Computed values

Task: estimate the PBEsol result for the (10-10) surface of Hf2CAs in P63/mmc.
Answer: workfunction 4.30 eV

Q: What does HSE06 give for SSeZn$_2$ in #115?
A: The theoretical band-gap energy is 2.76 eV.

Q: What does r2SCAN give for the (101) surface plane of Zr$_4$PtAl intermetallic in #97?
A: The surface energy is 1.76 J m⁻².

Q: What does r2SCAN give for niobium sulfide (Nb$_2$S) in #129?
A: The cell volume per atom is 17.6 A^3/atom.

Q: What does r²SCAN+rVV10 give for ThB4 in P4/mbm?
A: The formation energy from the elements is -0.66 eV/atom.
In the lab, it shows a formation enthalpy of -52 kcal/mol, or -0.451 eV/atom (tetragonal, D1e type, 298 K).

Q: What does r²SCAN+rVV10 give for the (010) surface plane of barium yttrium indium selenide (Ba$_2$YInSe$_5$) in #36?
A: The ionisation energy is 5.42 eV.

Q: What does the study of doping limits (r²SCAN, against HSE06's band edges) give for sodium indium oxide (NaInO$_2$) in #166?
A: The depth of the n-type pinning level below the bottom of the conduction band is -0.71 eV and the p-type doping limit above the VBM is 0.80 eV.

Q: What does r2SCAN give for the (001) surface of Al5O6(BO3) in Cmc21 (remark: may be polar)?
A: The surface energy is 1.35 J m⁻².

Task: estimate the r2SCAN result for the (100) surface plane of beta-Ga$_2$O$_3$.
Answer: H$_2$O adsorption energy (ΔE$_{ads}$) at a cationic metal or metalloid center -0.65 eV, NH$_3$ adsorption energy (ΔE$_{ads}$) at a cationic metal or metalloid center -0.82 eV and E$_{ads}$(H$_2$O) − E$_{ads}$(NH$_3$) on a metal or metalloid ion 0.17 eV

Q: What does r2SCAN give for yttrium gallium nitride (YGa$_3$N$_4$) in #8?
A: The formation energy from the elements is -0.75 eV/atom.

Task: estimate the r2SCAN result for hcp Mg in #194 (NM calculation).
Answer: cell volume per atom 22.6 A^3/atom
As measured, Mg (P63/mmc) has a volume of 23.24 Å³/atom (diffraction).

Q: What does r2SCAN give for yttrium iridium silicide (YIrSi) in #62?
A: The density is 9.56 g cm⁻³, the energy above the convex hull of competing phases is -23 meV per atom, the cohesive energy is 6.45 eV/atom and the total DOS at the Fermi energy is 0.33 per eV per atom.